Simulation summary

With HSE12s, we obtain for Ir<sub>2</sub>PtCuAl<sub>4</sub> (space group C222) a cell volume per atom of 13.6 Å3/atom.
With LDA, we obtain for cubic BaOsO<sub>3</sub> (under 16 GPa pressure) a cell volume per atom of 11.7 Å3/atom.
With PBEsol, we obtain for ordered GaP<sub>0.5</sub>Sb<sub>0.5</sub> (space group Cm) a cell volume per atom of 24.0 Å3/atom.
With PBEsol, we obtain for W<sub>2</sub>Ti<sub>4</sub>C<sub>5</sub>Si (space group P3m1) a cell volume per atom of 11.1 Å3/atom.
Calculations on K6H4IBr (space group C2/m) with PET-OMat-S (machine-learned potential) yield a cell volume per atom of 29.6 Å3/atom.
Calculations on Sn<sub>8</sub>SSe<sub>6</sub>Te (space group Cmmm) with PET-OMAD-S (machine-learned potential) yield a cell volume per atom of 26.5 Å3/atom.
Calculations on Be<sub>4</sub>CdTe<sub>5</sub> (space group I-4m2) (uniaxially strained by +0.8% along [001]) with r2SCAN yield a cell volume per atom of 25.0 Å3/atom.
With HSE06, we obtain for Tl<sub>2</sub>CdZnF<sub>6</sub> (space group P4/mmm) (+1.2% isotropic strain within the (001) plane) a cell volume per atom of 16.4 Å3/atom.
With PBEsol, we obtain for Cu2ScAlSe4 (space group I-42m) (+0.5% biaxial strain in the (001) plane) a cell volume per atom of 22.4 Å3/atom.
Calculations on MgSc2Ag (space group Fm-3m) with AM05 yield a cell volume per atom of 20.8 Å3/atom.
Calculations on InGa<sub>5</sub>ScSb<sub>7</sub> (space group R3m) with r2SCAN yield a cell volume per atom of 30.7 Å3/atom.
With GFN1-xTB (tight binding), we obtain for InAl4PAs4 (space group R3m) (+0.75% uniaxial strain along [0001]) a cell volume per atom of 22.6 Å3/atom.
Calculations on distrontium silicate (space group I4/mmm) with rigid-ion Morse (force field) yield a cell volume per atom of 12.5 Å3/atom.
Calculations on PdNi<sub>2</sub>Al (space group P4/mmm) with HISS (remark: doubtful: the cell isn't fully relaxed) yield a cell volume per atom of 12.5 Å3/atom.
Calculations on sodium metaborate (space group Cmc2<sub>1</sub>) (uniaxially strained by -3% along [010]) with vdW-DF3-opt2 yield a cell volume per atom of 13.1 Å3/atom. Measurements on unstrained NaBO2 (R-3c) find a volume of 11.08 Å³/atom (diffraction).
With PBEsol, we obtain for Be<sub>2</sub>Cd<sub>3</sub>STe<sub>4</sub> (space group Imm2) a cell volume per atom of 26.6 Å3/atom.
Calculations on LuWO<sub>4</sub> (space group P2/c) (+1.6% isotropic strain within the (010) plane) with PBEsol yield a cell volume per atom of 11.8 Å3/atom.
With PBEsol, we obtain for Sc<sub>3</sub>In<sub>2</sub>GaN<sub>6</sub> (space group Amm2) a cell volume per atom of 11.4 Å3/atom.
With MS0, we obtain for TaAl (space group Cmcm) a cell volume per atom of 16.4 Å3/atom.
With HSE12s, we obtain for HfGeSe4 (space group I41/a) a cell volume per atom of 22.5 Å3/atom.
Calculations on Ga<sub>2</sub>Si<sub>4</sub>O<sub>11</sub> (space group P-1) with r2SCAN+D3(BJ) yield a cell volume per atom of 13.4 Å3/atom.
Calculations on CaLi<sub>4</sub>P<sub>2</sub> (space group R-3m) with PBEsol yield a cell volume per atom of 16.1 Å3/atom.
Calculations on CaCuO<sub>2</sub> (space group P4/mmm) (uniaxially strained by +2% along [100]) with MS-PBEl yield a cell volume per atom of 12.2 Å3/atom.
With vdW-DF2, we obtain for L21 MnCo<sub>2</sub>Al a cell volume per atom of 12.1 Å3/atom.
With rev-vdW-DF2, we obtain for Sc<sub>2</sub>Ru<sub>3</sub>In (space group Cmmm) a cell volume per atom of 16.3 Å3/atom.
Calculations on CaIn2Zn2 (space group Fmmm) with HSE06 yield a cell volume per atom of 23.0 Å3/atom.
Calculations on TiPt<sub>2</sub>Ag (space group I4/mmm) with LAK yield a cell volume per atom of 16.2 Å3/atom.
With PET-MAD-S 1.6 (machine-learned potential), we obtain for tetragonal silicon(IV) sulfide (space group I-42d) a cell volume per atom of 22.4 Å3/atom. Measurements on SiS2 (I-42d) find a volume of 21.34 Å³/atom (diffraction).
With PBEsol, we obtain for ilmenite-type zinc metagermanate (space group R-3) (+1.2% isotropic strain within the (0001) plane) a cell volume per atom of 10.1 Å3/atom.
Calculations on Re<sub>3</sub>N (space group P-6m2) with r2SCAN-L yield a cell volume per atom of 12.4 Å3/atom.
With PET-OMat-S (machine-learned potential), we obtain for KScTeSe (space group P1) a cell volume per atom of 29.9 Å3/atom.
With r2SCAN, we obtain for Rb<sub>2</sub>PbGeBr<sub>6</sub> (space group R-3) (under 3 GPa pressure) a cell volume per atom of 32.4 Å3/atom.